Simulation summary

We ran GGA-PBEsol on the (11-20) facet of CGeSi2 (space group P3m1, trigonal) (3.4 Å thick) and found that its work function is 4.5 eV.
We ran HSE06 on the neutral tungsten vacancy in MoSe3TeW (space group P3m1, trigonal) (24-atom simulation cell) (remark: doubtful: the moment doesn't fit the electron count, so bands are partly filled on this k-mesh) and found that its net spin moment of the cell is 1.5 μB and its largest spin moment on one atom is 0.138 μB.
When the neutral aluminum vacancy (site 3 of 4) in Al2InN3 (space group P3m1, trigonal) (relative to the pure elements, supercell of 48 atoms) is calculated with WC (remark: doubtful: it includes the strain energy of another functional's geometry), the formation energy is 9.1 eV.
We ran r²SCAN on the neutral indium vacancy (site 1 of 3) in BiIn7 (space group P-6m2, hexagonal) (24-atom cell, In-rich growth conditions) (remark: doubtful: it includes the strain energy of another functional's geometry) and found that its formation energy is 0.0 eV.
When a 2D form of ordered Sb2Se2.5S0.5 (space group Pmn21, orthorhombic) (2L) is calculated with PBE+D3(BJ), the electron affinity is 4.2 eV.
We ran HSEsol on a (110) film of ZnS (about 10 Å thick) and found that its calculated smallest direct gap is 3.575 eV.
We ran GGA-PBEsol on a neutral Pt interstitial in Pt2Te3 (space group C2/m) (30-atom cell, Pt-rich) (remark: doubtful: it includes the strain energy of another functional's geometry) and found that its formation energy is 1.3 eV.
We ran PET-MAD-S 1.6 (machine-learned potential) on Y4AsPSe3 (space group P-6m2) (remark: doubtful: the cell and its end members may not have kept one structure) and found that its energy of mixing from Y4As2Se3 and Y4P2Se3 in the P-6m2 structure is -8.278 meV/atom.
We ran GGA-PBE on the (0 1 0) facet of Mo2Ta2W (space group Cm, monoclinic) (6.8 Å thick) and found that its surface energy is 2.9 J/m².
When a 2D form of orthorhombic germanium monosulfide (space group Pnma, orthorhombic) (2L) is calculated with TPSS, the electron affinity is 3.4 eV. Experimentally, GeS (Pnma) has an electron affinity of 4.11 eV (photoemission ionisation energy minus band gap).
When the (1 0 0) facet of tantalum pentoxide (Ta2O5) (space group Cmmm, orthorhombic) (3.9 Å thick) is calculated with HSE06@PBE, the calculated smallest direct gap is 4.882 eV. Experiment gives bulk Ta2O5 (Amm2) a band gap of 4.0 eV (powder, diffuse reflectance).
When ordered W0.5Mo0.5O3 (space group Pm, monoclinic) is calculated with HSE06@PBE, the calculated band gap is 3.0 eV.